compound	symmetry	system	method	remark	result	experiment
Zn2AlPN4	I-4	-	GGA-PBEsol	-	elastic stiffness constant C13 159.9 GPa; elastic stiffness constant C33 289.0 GPa; elastic stiffness constant C44 154.4 GPa; Voigt-Reuss-Hill Poisson ratio ν_VRH 0.269; polycrystalline longitudinal elastic wave velocity v_l 8.389 km/s; S-wave velocity of the polycrystalline material 4.715 km/s	-
Na5LiSb2	P4/mmm	-	PBE0-1/3	doubtful: it includes the strain energy of another functional's geometry	mixing enthalpy with respect to Fm-3m Li3Sb and Fm-3m Na3Sb 61.14 meV atom⁻¹	-
Sn6STe5	P-3m1	in the Pb6STe5 lattice	HSE06 hybrid DFT	-	computed bandgap 0.35 eV	-
Na2ThP2	P-3m1	+1.5% axial strain in the [0001] direction	GGA-PBEsol	without LO-TO splitting	highest Γ-point phonon frequency 259 cm⁻¹	-
Sc3Ir2Ag	Cmmm	in the Sc3Ir2Cu lattice	r2SCAN meta-GGA	-	DOS near E_F (about ±0.2 eV) 0.471 states/eV per atom; Drude plasma energy ħω_p averaged over directions 5.142 eV; bulk resistivity × MFP, directional mean 11.50 10⁻¹⁶ Ω m²	-
Ga2AlN2P	Imm2	biaxial ε_∥ = +1.5%, (100) plane	r2SCAN+D4	-	E_strained − E_unstrained 6.385 meV atom⁻¹; mean in-plane stress σ_∥ (positive = tensile) 5.049 GPa	-
RuGa2	Fddd	biaxial ε_∥ = +0.75%, (001) plane	PBEsol+DMFT	-	largest paramagnetic-state d-shell local moment at long times 0.000 μ_B; max. instantaneous d moment 1.465 μ_B	-
Sr2YAgSe4	P2/m	-	MS0	-	electron band mass 0.47 m_0	-
ZrTi2N3	P4/mmm	-	PET-OMat-S (machine-learned potential)	-	V/N 10.6 Å^3/atom	-
B20 ruthenium monosilicide	-	biaxial ε_∥ = -3%, (111) plane	PBE0	doubtful	computed bandgap 1.24 eV	unstrained RuSi (P213): band gap 0.31 eV (activated resistivity)
Ca4GeTe5	I4/mmm	-	GGA-PBEsol	-	V/N 30.2 Å^3/atom	-
LiCu3TiTe4	P-43m	-	HISS	-	lowest ω_opt(Γ) (< 0 if imaginary) 57.06 cm⁻¹	-
BaSrBiInS5	Cmc21	-	HSE06 hybrid DFT	-	computed bandgap 2.40 eV	-
Hg2Zn2Se3Te	Pm	-	r2SCAN meta-GGA	-	computed bandgap 0.22 eV	-
LaYRhCu	Amm2	-	r2SCAN meta-GGA	-	V/N 22.6 Å^3/atom	-
Ti2SiC	P4/mmm	-	DFT-LDA	-	formation energy from the elements -0.28 eV/atom	-
RbLiSnCl6	P312	under an applied pressure of 3 GPa	r2SCAN+D3(BJ)	without LO-TO splitting	highest Γ-point phonon frequency 348 cm⁻¹	-
GaSeF	R3m	at 6 GPa	rVV10	without LO-TO splitting	highest Γ-point phonon frequency 575 cm⁻¹	-
PtInSn	F-43m	-	HSE06 hybrid DFT	doubtful	DOS near E_F (about ±0.4 eV) 0.262 states/eV per atom	-
MgYAu2Cd2	P-3m1	biaxial ε_∥ = +1%, (0001) plane	GGA-PBEsol	-	V/N 20.8 Å^3/atom	-
Mg4ClF7	Pm	-	r2SCAN+D3(BJ)	doubtful: it includes the strain energy of another functional's geometry	formation energy from the elements -3.51 eV/atom	-
AlIn3N2PAs	P1	-	M08-SO	-	computed E_g^dir 2.922 eV	-
wolframite-type ScTaO4	P2/c	-1% uniaxial strain along [100]	optB88-vdW	-	computed bandgap 4.16 eV	-
epsilon-dititanium nitride	P42/mnm	+0.75% axial strain in the [110] direction	r2SCAN-L	-	DOS near E_F (about ±0.2 eV) 0.491 states/eV per atom; E_strained − E_unstrained 0.706 meV atom⁻¹; uniaxial stress (tension positive) 2.697 GPa	-